DFT results

Cr4MoW3N8 (P-3m1); PET-OMat-S (machine-learned potential); elastic constant C44: 253.3 GPa; highest zone-centre vibration of the computed cell: 627.2 cm⁻¹; Poisson's ratio (Hill average): 0.221; longitudinal speed of sound in a polycrystal: 7.057 km/s; transverse speed of sound in a polycrystal: 4.222 km/s; elastic Debye temperature: 660.8 K
SnPt2S6 (C2/m), sheet, 1 layer; HSE06@PBE; calculated band gap: 2.3 eV
Hf4TiS2Se8 (P3m1), neutral Ti-on-Hf antisite (site 1 of 4), 45-atom cell, from the pure elements; PBE+D3(BJ); defect formation energy: 0.7 eV
In3Ga3As5Sb (P3m1), P substituting for As (site 1 of 5), 1 in 20; r²SCAN; calculated gap between filled and empty levels: 0.000 eV
HfSiO₄ (F-43m), neutral silicon antisite on the hafnium site, 24-atom supercell, referenced to the pure elements; MACE-MPA-0 (machine-learned potential); defect formation energy: 2.8 eV
Ga₂Cu₂Se₃S (I4/mmm); SevenNet-0 (machine-learned potential); energy of formation: -0.2 eV per atom
Rh₂Ru₅ (C2/m), gold dopant on a rhodium site, 1 in every 10 substituted; r²SCAN; density of states within about 0.4 eV of the Fermi level: 1.025 states/eV per atom
HfTa₂Si₆ (C222), (001) surface plane, 6.6 Å thick film; GGA-PBEsol; mean distance to the nearest neighbour: 2.578 Å; distance between the film's outermost nuclei: 4.533 Å; shortest distance between two atoms: 2.537 Å
Ru2Rh3Co3 (P3m1), Zn substituting for Rh (site 1 of 3), 8.33% Zn; GGA-PBEsol (remark: doubtful); density of states within about 0.4 eV of the Fermi level: 1.230 states/eV per atom; spin polarisation near the Fermi level: -18.31 %; net spin moment of the cell: 22.47 μB
ZnHgSe₂ (P3m1), (11-20) surface plane, 6.2 Å thick film; RPBE; electron affinity: 4.0 eV
dhcp Au; GGA-PBE; volume: 18 Å³ per atom [observed: Au (Fm-3m): volume 16.96 Å³/atom (diffraction)]
Pb₃SnSe₄ (Pm-3m); GGA-PBE; calculated band gap: 0.0 eV
half-Heusler AgMgSb, sulfur dopant on an antimony site, 1 in every 8 substituted; r²SCAN; density of states within about 0.4 eV of the Fermi level: 0.147 states/eV per atom
FeSi-type RuGe, (001) surface plane, 4.8 Å thick film; GGA-PBEsol; work function: 4.8 eV
GeSiO₄ (Cmmm), nitrogen dopant on an oxygen site (next to 1 Ge and 2 Si), 12.5% N-doped, +2% (001) epitaxial strain ({001} in tetragonal indexing); HSE06@PBE; calculated gap between filled and empty levels: 2.467 eV; net spin moment of the cell: 1 μB; largest spin moment on one atom: 0.308 μB
CuTa (R-3m), neutral tantalum monovacancy, 32-atom simulation cell; GGA-PBE; mean outward shift of the defect site's first shell of neighbours: -0.032 Å; largest shift of a host atom: 0.037 Å
NiAs-type PtSb (P6₃/mmc), (10-10) surface plane, 14.6 Å thick film; GGA-PBE; density of states within about 0.2 eV of the Fermi level: 0.549 states/eV per atom
Ta₂ZrSi₆ (C222), neutral zirconium monovacancy, 36-atom simulation cell; GGA-PBE; mean outward shift of the defect site's first shell of neighbours: -0.108 Å; largest shift of a host atom: 0.165 Å
Si₈C₇Ge (Pm), boron dopant on a carbon site (site 7 of 7), doped with 7.14% boron; GGA-PBE; density of states within about 0.4 eV of the Fermi level: 0.039 states/eV per atom
MoWB₄ (R3m), nitrogen dopant on a boron site (site 2 of 4), 1 in every 16 substituted; DFT-LDA; lattice constant a: 2.953 Å; lattice constant c: 21.10 Å; mean distance from the doped site to its 3 nearest neighbours: 1.664 Å; change in volume per atom: -0.325 %
Ga₂AgHf (P4/mmm), neutral hafnium antisite on the silver site, 32-atom simulation cell; GGA-PBE; mean outward shift of the defect site's first shell of neighbours: 0.034 Å; largest shift of a host atom: 0.116 Å
BiSrBaCl (P4/mmm), (110) surface plane, 13.2 Å thick film; PET-OMat-S (machine-learned potential); surface energy: 0.2 J/m²
Cd₄SeTe₃ (Cm); GGA-PBE; lattice constant a: 17.08 Å; lattice constant b: 4.614 Å; lattice constant c: 7.975 Å; density: 5.447 g/cm³; mean distance to the nearest neighbour: 2.783 Å; β of the conventional cell: 117.8 °
PbSn2O3 (Pmmn), sheet, 2 layers; HSE06@PBE; calculated smallest direct gap: 3.043 eV
TiNbO4 (I-4m2), (100) surface, 5.9 Å film; revPBE; net moment: 0.0 μB per atom
InAgK₂Br₆ (Fm-3m); r²SCAN; highest zone-centre vibration of the computed cell: 186.2 cm⁻¹
HfSSe (P2/m), sheet, 1 layer; rev-vdW-DF2; mean electron mass: 0.32 electron masses
Ge₃Si₃N₈ (R3), oxygen dopant on a nitrogen site (next to 3 Si), 1 in every 16 substituted; AM05; calculated widest gap near the Fermi level: 2.722 eV; calculated gap between filled and empty levels: 0.000 eV
corundum-type In2O3 (R-3c), (0001) surface, 4.9 Å film; HSE06@PBE; calculated band gap: 2.6 eV [observed: bulk In2O3 (corundum type, R-3c): band gap 3.0 eV (approximate)]
AuSrSi₃ (I4mm), cadmium dopant on a gold site, (001) biaxial strain ε∥ = +0.75% (ordered-cell indexing), 1 of 9 sublattice sites; r²SCAN; substitution energy: 1.4 eV
BiSbS3 (C2/m); PBE+D3(BJ); mean spacing of the layers: 8.807 Å
SnSiGe2 (R3m); GGA-PBE; lattice constant a: 4.175 Å; lattice constant c: 20.54 Å